Computed values

| crystal | space group | case | theory | result | experimental value |
|---|---|---|---|---|---|
| SiO$_2$ | P1 | - | DFT-PBEsol | calculated widest gap in the density of states around E$_F$ 5.691 eV; calculated HOMO-LUMO gap 5.691 eV | SiO2 (quartz, P3121): band gap = 9.0 eV (approximate) |
| w-BN | P63mc | (11-20) surface, 6.4 Å film | HSE06@PBE | calculated energy band gap 5.1 eV | bulk BN (phase not stated): band gap = 6.4 eV (300 K, indirect) |
| NiCoB$_2$ | P2$_1$/m | (001) surface plane, thickness t = 10.7 Å | DFT-PBEsol | E$_{surf}$ 2.6 J/m2 | - |
| Rh2O3 | R-3c | (0001) surface, 7.0 Å film | DFT (LDA) | E$_{vac}$ − E$_{VBM}$ 5.0 eV | - |
| Hf$_3$Rh$_3$Si$_2$Ge | P3 | As dopant on a Si site (AsSi) (next to 3 Hf and 6 Rh), 1/6 substitution | DFT-PBEsol | D(E) averaged from about 0.4 eV below to about 0.4 eV above E$_F$ 0.573 states/eV per atom | - |
| Ta$_2$VC$_3$ | I4/mmm | - | MACE-MPA-0 (machine-learned potential) | G$_{VRH}$ 202.3 GPa; polycrystalline Young's modulus (Hill) 505.0 GPa; elastic tensor component C$_{11}$ 620.9 GPa; elastic tensor component C$_{12}$ 260.2 GPa; elastic tensor component C$_{13}$ 150.5 GPa; elastic tensor component C$_{33}$ 645.1 GPa | - |
| hexagonal-diamond Ge | - | (0001) surface plane, H-capped slab of thickness 10.0 Å | hybrid DFT (HSE06) | calculated minimum direct energy gap 0.757 eV | - |
| B19 TiPt | - | - | PET-MAD-S 1.6 (machine-learned potential) | volume 15 Å³/atom | TiPt (Pm-3m): volume = 16.26 Å³/atom (diffraction) |
| Sc$_4$Y$_3$N$_7$ | C2/m | - | DFT-PBEsol | calculated HOMO-LUMO gap 0.000 eV | - |
| Mg$_3$ZnO$_4$ | Pm | - | DFT-PBEsol | calculated energy band gap 2.5 eV | - |
| KFe$_2$As$_2$ | I4/mmm | Pt dopant on a Fe site (PtFe), 1/10 substitution | SevenNet-0 (machine-learned potential) | substitution energy E$_{sub}$ -0.6 eV | - |
| PdNi | - | (110)-cut slab, parent-cubic {100} orientation, thickness of about 9 Å, with replacement of the outermost palladium by platinum | DFT-PBEsol | D(E) averaged from about 0.2 eV below to about 0.2 eV above E$_F$ 1.622 states/eV per atom; degree of spin polarisation around E$_F$ -63.42 %; maximum local spin moment 0.838 μB | - |